Calculated properties

Within r2SCAN meta-GGA, SnWO4 in Cc is found to have a V/N of 16 Å3/atom. As measured, SnWO4 (Pnna) has a volume of 13.65 Å³/atom (diffraction). Within r2SCAN meta-GGA, tetragonal RbH4Cl5 in I-4 is found to have a V/N of 24 Å3/atom. Cs3Sn2Br9 in Pnma (no spin) was studied in r2SCAN+rVV10, where its V/N equals 36 Å3/atom. Within r2SCAN+rVV10, CsLi2BAs2 in I4/mmm is found to have a V/N of 24 Å3/atom.